formula, symmetry, functional, E_f [eV per atom], expt.
NiFe4Te4, I4/m, DFT-r2SCAN, -0.10, -
Fe2ZrGa, Fm-3m, DFT-r2SCAN, -0.09, -
CuNi2Te2, Pmm2, DFT-r2SCAN, -0.07, -
SrCaYRuO6, Pc, DFT-r2SCAN, -2.72, -
Ag1 Pd5 Se1, P4/mmm, DFT-r2SCAN, -0.14, -
Ga7 Sn8 Ti20, Pmma, DFT-r2SCAN, -0.48, -
Na1 O5 P1 Sr2, I4/mcm, DFT-r2SCAN, -2.81, -
Ag1 Al1 As1 F1 O4, C2/c, r²SCAN+rVV10, -2.04, -
Cl1 P1 Zn2, I-42d, DFT-r2SCAN, -0.68, -
As1 K7 S2, Pnma, HSE06+D3, -0.93, -
Al1 Ca1 F1 O4 Si1, C2/c, DFT-r2SCAN, -3.44, "formation enthalpy -2733 kJ/mol (298.15 K, thermodynamic retrieval using the calorimetric entropy)"
Al4 Cr6 Te15 Zn2, P31m, r²SCAN+rVV10, -0.48, -
RbZr2OTe2, P4/mmm, DFT-PBEsol, -1.58, -
LaAcN2, R-3m, r²SCAN+rVV10, -1.46, -
Ti14SnV8CH3Se42, R3, r²SCAN+rVV10, -1.06, -
Rb6IrAu5Sb4, P2/m, r²SCAN+rVV10, -0.38, -
K5As4, P21, r²SCAN+rVV10, -0.51, K5As4 (C2/m): formation enthalpy -452.7 kJ/mol (298 K)
LiCuO2, R-3m, DFT-r2SCAN, -1.26, -
InGa3Te4, P3, r²SCAN+rVV10, -0.40, -
Ca1 Cs2 F2 H2, I4/mmm, r²SCAN+rVV10, -2.03, -
GeO(SO4), C2/c, DFT-r2SCAN, -1.44, -
K2 Li1 O4 V1, Cmc2_1, DFT-r2SCAN, -2.44, -
Al2 Cu1 F15 In2, P2_1/c, r²SCAN+rVV10, -3.02, -
CsTa25Te6Se4, P-4, r²SCAN+rVV10, -0.32, -
Al2 F7, I-4m2, DFT-r2SCAN, -3.44, -
Cd11 Hg5 P32, P1, r²SCANh, -0.14, -
Al1 Si3 Zr2, Amm2, DFT-r2SCAN, -0.65, -
TaNbC, P21/m, DFT-r2SCAN, -0.64, -
Al4 As2 S3, Cmc2_1, r²SCAN+rVV10, -0.94, -
Cu1 In3 Ni1, P3m1, r²SCAN+rVV10, -0.13, -
Cl5 Ga7 Te8, P1, r²SCAN+rVV10, -0.67, -
Ba1 N2 Ti1, Pbca, r²SCAN+rVV10, -1.55, -